First-principles data

When Pd3AuSn2Sb6 [R-3] is calculated with BEEF-vdW, the near-Fermi-level density of states (DOS, window half-width ≈ 0.4 eV) is 0.496 states/eV per atom.

We ran WC on Ca5Au2 [C2/c] (uniaxial strain ∥ [010]: -1.2%) and found that its near-Fermi-level density of states (DOS, window half-width ≈ 0.4 eV) is 0.805 states/eV per atom.

When beta-FeB is calculated with rev-vdW-DF2, the near-Fermi-level density of states (DOS, window half-width ≈ 0.4 eV) is 0.822 states/eV per atom, the spin polarization around the Fermi energy is -65.86 % and the maximum site-projected spin moment is 1.164 μ_B. Measurements on it find an ordered moment of 1.1 μB (for Fe, 4 K, magnetisation).

We ran GGA-PBEsol on ZrMnPt2 [Pmmm] ((001) in-plane biaxial strain of +0.5%) (remark: not the ground state) and found that its near-Fermi-level density of states (DOS, window half-width ≈ 0.4 eV) is 0.852 states/eV per atom, its maximum site-projected spin moment is 2.743 μ_B, its strain energy is 0.589 meV atom⁻¹ and its ⟨σ_∥⟩ (tension positive) is 1.192 GPa.

We ran r2SCAN+rVV10 on Ag3CoCu6Al2 [Cm] and found that its near-Fermi-level density of states (DOS, window half-width ≈ 0.4 eV) is 0.315 states/eV per atom, its spin polarization around the Fermi energy is -8.23 % and its maximum site-projected spin moment is 1.985 μ_B.

When W2O5 [C2/c] is calculated with MGGAC, the near-Fermi-level density of states (DOS, window half-width ≈ 0.4 eV) is 0.359 states/eV per atom.

When Zr4V5 [I4/mmm] (ferromagnetic (001) planes stacked antiferromagnetically) is calculated with HSEsol, the near-Fermi-level density of states (DOS, window half-width ≈ 0.4 eV) is 0.796 states/eV per atom.

When PuIn3 [P4/mmm] (+2.4% biaxial strain in the (001) plane, other dimensions held) is calculated with GGA-PBEsol (remark: not the ground state), the near-Fermi-level density of states (DOS, window half-width ≈ 0.4 eV) is 2.094 states/eV per atom and the ⟨σ_∥⟩ (tension positive) is 3.103 GPa.